Computed values

| crystal | space group | experiment | theory | result |
|---|---|---|---|---|
| Cr4Pd(130) surface | I4/m | - | r2SCAN+rVV10 | surface energy 2.41 J/m2 |
| Ti7CrAl24 | P4/mmm | - | r²SCAN | volume 15.5 Å³/atom |
| Ti3CrC | C2 | - | r²SCAN | volume 14.1 Å³/atom |
| MoSbS4 | P1 | - | r2SCAN+rVV10 | net magnetic moment 0.00 μB/atom |
| Mn2MoGe | I4/mmm | - | r²SCAN | volume 14.2 Å³/atom |
| DyPtAu | Pnma | - | r²SCAN | bulk modulus 129 GPa |
| Co6PdPt(20-21) surface | P-6m2 | - | r²SCAN | surface energy 2.27 J/m2 |
| Fe3O4 (triiron tetraoxide) | C2/m | Fe3O4 (Fd-3m): volume = 10.57 Å³/atom (diffraction) | r2SCAN+U | volume 10.9 Å³/atom |